Within r²SCAN, ordered HfSn₀.₅Si₀.₅O₄ (space group I4̄m2) (+3% isotropic strain within the (100) plane) is found to have a volume of 12.4 Å³ per atom.
MnFePt₂ (space group P4/mmm) was studied in SCAN (remark: not the ground state; doubtful: it includes the strain energy of another functional's geometry), where its formation energy equals -0.56 eV per atom.
Within PBE, Heusler MnRh₂Ge is found to have a density of states within about 0.2 eV of the Fermi level of 0.504 states/eV per atom, a mean Fermi velocity of 3.880 10⁵ m/s, a spin polarisation near the Fermi level of 16.11 % and a largest spin moment on one atom of 3.665 μB.
Within GLLB-SC, a sheet of Al5InTe3Se3 (+1% biaxial strain in its plane) is found to have a computed smallest direct gap of 3.002 eV.
B1 PbTe (+2.4% [001] uniaxial strain) was studied in r²SCAN, where its lowest optical phonon at the zone centre (negative if imaginary) equals -37.39 cm⁻¹.
Within HSE06, a nanosheet of HfS₂ is found to have an electron affinity of 4.87 eV.
Within PBEsol, Rh2AuAg (space group P2/m) is found to have a mean distance from the Rh site to its 12 nearest neighbours of 2.772 Å.
KLaNb₂O₆ (space group P4/mmm) was studied in MACE-MPA-0 (machine-learned potential), where its lowest optical phonon at the zone centre (negative if imaginary) equals -51.47 cm⁻¹.
Within Vashishta (force field), WZ InP (+2% isotropic strain within the (0001) plane) is found to have an energy relative to the unstrained cell of 7.051 meV/atom and a mean in-plane stress, positive in tension of 2.109 GPa.
Within PBE+D3(BJ), ZrSSe (space group P-3m1) is found to have a volume of 23.0 Å³ per atom.
Within PET-MAD-S 1.6 (machine-learned potential), Si₅C (space group I4̄m2) (-2% [001] uniaxial strain) is found to have a volume of 16.3 Å³ per atom.
Within PBE+U, Pb2NiVO6 (space group C2/m) is found to have a volume of 12.2 Å³ per atom.
β-tin Ge (space group I41/amd) was studied in PET-MAD-S 1.6 (machine-learned potential), where its volume equals 18.7 Å³ per atom. In the lab, Ge (Fd-3m) shows a volume of 22.64 Å³/atom (298 K, diffraction).
Within PBE+D3(BJ), brucite MgH₂O₂ (space group P3̄m1) is found to have a lattice constant a of 3.149 Å, a lattice constant c of 4.590 Å, a density of 2.457 g/cm³, a mean distance to the nearest neighbour of 1.196 Å, a shortest distance from Mg to its first shell of neighbours of 2.095 Å and a longest distance from Mg to its first shell of neighbours of 2.095 Å. As measured, it has a = 3.12, c = 4.73 Å (CdI2 type (C6)) and a density of 2.36 g/cm³ (brucite).
romarchite (SnO) (relaxed from P4/nmm) was studied in r2SCAN+D3(BJ)-ATM, where its bulk modulus equals 43 GPa. In experiments on SnO (P4/nmm), the bulk modulus is 35 GPa (powder, energy-dispersive X-ray diffraction under pressure).
Within PBE+D3(BJ), GaVS₂Se₂ (space group P2/m) (+5.4% [010]/[100] shear strain) is found to have a computed band gap of 0.00 eV.
orthorhombic ZnGeN₂ (biaxially strained by +2% in the (001) plane, cell otherwise fixed) was studied in PBE, where its hole mass (harmonic mean over directions) equals 0.379 m_e, its energy relative to the unstrained cell equals 10.95 meV/atom and its mean in-plane stress, positive in tension equals 7.331 GPa.
Within PBEsol, ordered Hf₀.₂₅Zr₀.₇₅Se₂ (space group C2/m) (+1.8% [100]/[010] shear strain) is found to have a computed band gap of 0.00 eV.
Within LDA, RuCuAl₂ (space group P4/mmm) is found to have a computed band gap of 0.00 eV.
Within r2SCAN+rVV10, MoReSe₄ (space group P6̄m2) (remark: doubtful: it includes the strain energy of another functional's geometry) is found to have a formation energy of -0.42 eV per atom.
SmCo₃Ga₂ (space group P6/mmm) was studied in PBE, where its volume equals 15.2 Å³ per atom.
Within r²SCAN, epsilon-FeSi (+1.6% [111] uniaxial strain) is found to have a volume of 10.8 Å³ per atom.
Si₈CGe₇ (space group C2) (-0.75% isotropic strain within the (001) plane) was studied in r²SCAN, where its lattice constant a equals 11.93 Å, its lattice constant b equals 5.348 Å, its lattice constant c equals 10.81 Å, its density equals 4.004 g/cm³, its mean distance to the nearest neighbour equals 2.234 Å and its shortest distance from Si to its first shell of neighbours equals 1.967 Å.
TiCuAl2 (space group R3m) was studied in EAM (force field), where its shear modulus (Hill average) equals 31.09 GPa, its Young's modulus (Hill average) equals 82.91 GPa, its elastic constant C11 equals 137.3 GPa, its elastic constant C12 equals 68.07 GPa, its elastic constant C13 equals 50.70 GPa and its elastic constant C33 equals 134.6 GPa.